Computed values

[LDA (VWN)] GeSb2Te4, nanosheet: calculated direct band gap = 0.547 eV
[TASK] GeO2 (space group I41/amd): calculated direct band gap = 4.463 eV; vs measured: GeO2 (rutile, P42/mnm): band gap 4.68 eV
[PBE] LiNbO3-type MgSiO3: calculated direct band gap = 5.107 eV; vs measured: MgSiO3 (enstatite, Pbca): band gap 8.8 eV (300 K, normal-incidence specular reflectance)
[PBEsol0] GeSiO3 (space group Amm2): calculated direct band gap = 4.648 eV
[RPBE] Ge2HfSnO6 (space group I4mm), at 6 GPa: calculated direct band gap = 2.604 eV
[PBE0] ordered Cd0.25Zn0.75Se0.25S0.25Te0.5 (space group Cm): calculated direct band gap = 2.204 eV
[GW (G₀W₀@PBE)] rhombohedral RbGeI3 (space group R3m), ε_biax = +3% in the (10-10) plane: calculated direct band gap = 0.981 eV
[HSE06@PBE] BAl7N8 (space group Pm): calculated direct band gap = 5.656 eV
[rSCAN] Cu3NbTe2S2 (space group Cmm2), using the Cu3NbSe2S2 cell parameters: calculated direct band gap = 1.503 eV
[PBE0@PBE] SrPbSn2O6 (space group I-42m): calculated direct band gap = 4.293 eV
[HSE06] ZnSnCSe (space group I212121), +1.5% uniaxial strain along [010]: calculated direct band gap = 0.839 eV
[PBE0] GeSnO3 (space group Pm-3m): calculated direct band gap = 4.229 eV
[HSE06] Ag2LiScCl6 (space group Fm-3m), P = 4.5 GPa: calculated direct band gap = 3.162 eV
[PBEsol] NbReS4, nanosheet: calculated direct band gap = 1.523 eV
[mBJ] KLaHf2O6 (space group Pmm2): calculated direct band gap = 3.768 eV
[PBE+D3(BJ)] ordered In0.75Ga0.25Se (space group Pm), -3.6% axial strain in the [100] direction: calculated direct band gap = 0.527 eV
[PBE] cubic Ca2Si: calculated direct band gap = 0.572 eV; vs measured: Ca2Si (Pnma): band gap 0.9 eV (298 K)
[HSE06@PBE] In3GaAl2N6 (space group P3m1), ε_biax = -1.2% in the (11-20) plane: calculated direct band gap = 1.696 eV
[PBE] ordered In0.75Ga0.25Se0.75S0.25 (space group P3m1), ε_biax = +1% in the (0001) plane: calculated direct band gap = 0.273 eV
[rev-vdW-DF2] 1T-HfS2 (space group P-3m1): calculated direct band gap = 1.730 eV
[HSE06@PBE] K2TlBiCl6 (space group Fm-3m): calculated direct band gap = 2.351 eV
[HSE06+D3(BJ)-ATM] ScInCd2Al2O8 (space group Pm), at 12 GPa: calculated direct band gap = 2.879 eV
[PBE] ordered Al0.5Ga0.5N (space group P3m1): calculated direct band gap = 2.603 eV
[PBE] Sc3GaO6 (space group R3), P = 8 GPa: calculated direct band gap = 4.684 eV
[r²SCAN] ordered SnS0.25Se0.25Te0.5 (space group Pm): calculated direct band gap = 0.899 eV
[RPBE] AgCuCl2 (space group P3m1): calculated direct band gap = 0.678 eV
[HSE06] ordered Si0.5Ge0.5 (space group P3m1), uniaxially strained by +2% along [0001], zero transverse strain: calculated direct band gap = 1.529 eV
[HSEsol] MgGeN2 (space group P3m1): calculated direct band gap = 1.225 eV; vs measured: MgGeN2 (Pna21): band gap 4.28 eV (film, optical transmittance)
[HSE06@PBE] W2MoS3Se3, nanosheet, uniaxially strained in-plane by +2.4%, normal to a shortest lattice vector: calculated direct band gap = 2.218 eV
[RPBE+D3+SOC] GaAl2N3 (space group P-3m1): calculated direct band gap = 2.813 eV; vs measured: GaAl2N3 (alloy, P63mc): band gap 4.87 eV (film, optical transmittance and reflectance)
[GLLB-SC] ordered Ga0.75Al0.25N (space group Cm), ε_biax = -3% in the (010) plane: calculated direct band gap = 3.883 eV; vs measured: Ga0.75Al0.25N (alloy, P63mc): band gap 3.95 eV (film, 106 nm, 300 K, spectroscopic ellipsometry)
[vdW-DF2] ordered Sc0.375In0.25Al0.375N (space group Cm), ε_biax = +2.25% in the (010) plane: calculated direct band gap = 1.979 eV